{"compound": "Ba₂HfPbO₆", "space_group": "P4/mmm", "system": "+3% equibiaxial strain in (001)", "method": "HSE06@PBE", "theoretical minimum direct band gap [eV]": 1.688}
{"compound": "Cd2TeS", "space_group": "P-4m2", "method": "HSE06 hybrid DFT", "theoretical minimum direct band gap [eV]": 1.429}
{"compound": "Mg2Ge2N3Cl3", "space_group": "R3", "system": "+3.6% biaxial strain in the (10-10) plane", "method": "mBJ", "theoretical minimum direct band gap [eV]": 2.865}
{"compound": "wurtzite ZnS", "system": "uniaxial ε_[0001] = +2.25%, ε⊥ = 0", "method": "GW (G₀W₀@PBEsol)", "theoretical minimum direct band gap [eV]": 3.205, "lab value": "unstrained ZnS (2H, P63mc): band gap = 3.91 eV (2 K, gap at Gamma)"}
{"compound": "Ge₃Si", "space_group": "R3̄m", "method": "r2SCAN meta-GGA", "theoretical minimum direct band gap [eV]": 0.772}
{"compound": "In₅P₃As₂", "space_group": "Cm", "method": "PBE0@PBE", "theoretical minimum direct band gap [eV]": 1.380, "lab value": "In5P3As2 (alloy, F-43m): band gap = 0.93 eV (film, 4 K, photoluminescence)"}
{"compound": "Cd₂HgZnS₄", "space_group": "P3m1", "system": "-0.8% equibiaxial strain in (0001)", "method": "HSE06@PBE", "theoretical minimum direct band gap [eV]": 1.567}
{"compound": "Al2SeS", "space_group": "P-6m2", "method": "DFT-LDA", "theoretical minimum direct band gap [eV]": 2.156}
{"compound": "PbSi₂N₄", "space_group": "P2₁/m", "method": "LAK", "theoretical minimum direct band gap [eV]": 1.522}
{"compound": "GaAlN₂", "space_group": "P3m1", "system": "+2.25% equibiaxial strain in (0001)", "method": "PBE+D3(BJ)+SOC", "theoretical minimum direct band gap [eV]": 2.482}
{"compound": "orthorhombic perovskite BaPbO₃", "system": "+1.6% equibiaxial strain in (001)", "method": "DFT (PBE)", "theoretical minimum direct band gap [eV]": 0.297}
{"compound": "ZnSO₄", "space_group": "F4̄3m", "method": "HSE06@PBE", "theoretical minimum direct band gap [eV]": 6.204}
{"compound": "Ge₂As₂Te₅", "space_group": "P3̄m1", "system": "+1% uniaxial deformation along [112̄0]", "method": "r2SCAN meta-GGA", "theoretical minimum direct band gap [eV]": 0.287}
{"compound": "MgZnO₂", "space_group": "P3m1", "method": "HSE06@PBE", "theoretical minimum direct band gap [eV]": 3.467, "lab value": "MgZnO2 (alloy, P63mc): band gap = 4.5 eV (film)"}
{"compound": "Ge13Si3", "space_group": "Cm", "system": "-1.5% uniaxial strain along [010]", "method": "DFT (PBE)", "remark": "doubtful: the gap is so narrow that the bands may be crossed or inverted", "theoretical minimum direct band gap [eV]": 0.125}
{"compound": "ScGa₂AlO₆", "space_group": "R3", "system": "+3% equibiaxial strain in (0001)", "method": "HSEsol", "theoretical minimum direct band gap [eV]": 4.673}
{"compound": "WMoS₂Se₂", "space_group": "P3m1", "system": "-1% uniaxial deformation along [112̄0]", "method": "PBE+D3(BJ)", "theoretical minimum direct band gap [eV]": 0.742, "lab value": "WMoS2Se2 (alloy, P63/mmc): optical gap = 1.74 eV (nanostructure, UV-Vis absorbance)"}
{"compound": "wurtzite ZnTe", "space_group": "P6₃mc", "system": "+2.4% biaxial (0001) strain at constant perpendicular cell length", "method": "HSE06 hybrid DFT", "theoretical minimum direct band gap [eV]": 1.574, "lab value": "ZnTe (P63mc): band gap = 2.3 eV (nanostructure, micro-photoluminescence of single nanowires at room temperature)"}
{"compound": "Mg₂TiO₄", "space_group": "P3̄m1", "method": "PBE0", "theoretical minimum direct band gap [eV]": 6.819}
{"compound": "Pb₄SnS₃Se₂", "space_group": "I4mm", "method": "BLYP", "theoretical minimum direct band gap [eV]": 0.221}
{"compound": "Ge₂SbInS₅", "space_group": "P3m1", "method": "HSE06 hybrid DFT", "theoretical minimum direct band gap [eV]": 1.004}
{"compound": "AgBO₂", "space_group": "I4̄2d", "method": "HSE06@PBE", "theoretical minimum direct band gap [eV]": 3.195}
{"compound": "zincblende GaP", "method": "HSE06@PBE", "theoretical minimum direct band gap [eV]": 2.840, "lab value": "smallest direct gap = 2.88 eV (0 K, optical absorption)"}
{"compound": "In₂GaAlO₆", "space_group": "P6̄m2", "method": "WC", "theoretical minimum direct band gap [eV]": 2.355}
{"compound": "AlTaO₄", "space_group": "I4̄m2", "method": "RPBE", "theoretical minimum direct band gap [eV]": 2.651}
{"compound": "SnSiGe₂", "space_group": "I4̄2d", "system": "+1.5% equibiaxial strain in (001)", "method": "HSE06@PBE", "theoretical minimum direct band gap [eV]": 0.794}
{"compound": "Te", "space_group": "P3221", "method": "r²SCAN+D3(BJ)", "theoretical minimum direct band gap [eV]": 0.874, "lab value": "Te (hexagonal, P3121): band gap = 0.34 eV"}
{"compound": "cubic NaTaO₃", "method": "GW (G₀W₀@PBE)", "theoretical minimum direct band gap [eV]": 4.502, "lab value": "NaTaO3 (perovskite, Pnma): band gap = 4.0 eV (approximate)"}
{"compound": "SnBi4Te7", "space_group": "P-3m1", "method": "HSE06@PBE", "remark": "doubtful: the step to a band edge, which was taken from another method's bands, may not hold here", "theoretical minimum direct band gap [eV]": 0.557}
{"compound": "ZnSiN₂", "space_group": "P3m1", "method": "DFT (PBE)", "theoretical minimum direct band gap [eV]": 0.662}
{"compound": "Sc₄N₃F₃", "space_group": "C2", "system": "-2% uniaxial deformation along [100]", "method": "DFT (PBE)", "theoretical minimum direct band gap [eV]": 2.308}
{"compound": "GeSb2Te4", "system": "sheet, on the lattice of SnSb2Te4", "method": "HSE03", "theoretical minimum direct band gap [eV]": 0.944}